First-principles data

Within r2SCAN+rVV10, monoclinic NbOCl2 (C2) is found to have a mass per unit volume of 3.71 g cm⁻³, a decomposition energy (negative if stable) of -37 meV/atom and a cohesive energy per atom of 5.19 eV/atom.
Within r²SCAN, TiNi6Si (P4/mmm) is found to have a magnetic moment of 0.00 μ_B/atom.
A (0 1 0) slab of monoclinic NbOCl3 (Cc) was studied in r2SCAN+rVV10, where its surface energy per unit area equals 0.17 J/m^2.
Within r²SCAN, rhombohedral CoNi2Cu2 (R-3m) (remark: the magnetic order is undecided) is found to have a magnetic moment of 0.00 μ_B/atom.
A (0001) slab of trigonal ReRhPd2Pt (P-3m1) was studied in learned potential, on a structure that it relaxed and DFT didn't, where its oxygen adatom adsorption energy Ead predicted by an ML potential on its own relaxed structure equals 1.33 eV, its adsorption energy E_ads of OOH (structure optimized and energy computed with a machine-learning interatomic potential) equals 4.04 eV and its MLP-predicted Ead of O minus that of OOH on the MLP-relaxed structure equals -2.72 eV.
Within r2SCAN+rVV10, Hf2Te (C2/m) is found to have a V/N of 23.7 Å³ per atom.
cubic K2NiF6 (Fm-3m) was studied in r2SCANh, where its ΔHf equals -2.52 eV/atom. In experiments on it, the formation enthalpy is -1963 kJ/mol, or -2.261 eV per atom (at 298 K, by solution calorimetry).
Within r²SCAN, TiNbRe2 (Fm-3m) is found to have a V/N of 15.6 Å³ per atom.
trigonal PtZrS4 (P-3m1) was studied in HSE06, where its calculated energy band gap equals 1.17 eV.
A (0 0 1) slab of triclinic LuPS4 (P-1) was studied in r2SCAN+rVV10, where its E_vac − E_VBM equals 6.77 eV.
Within DD-r2SCANH with spin-orbit coupling, LiPbP3O9 (P-1) is found to have an energy by which the lowest direct gap exceeds the band gap with the DD-r2SCANH functional of 0.17 eV.
cubic Na3PO4 (P-43n) was studied in r²SCAN, where its mass per unit volume equals 2.66 g cm⁻³, its decomposition energy (negative if stable) equals 46 meV/atom and its cohesive energy per atom equals 4.57 eV/atom. Experimentally, Na3PO4 (P-421c) has a cohesive energy of 3550.7 kJ/mol (298 K).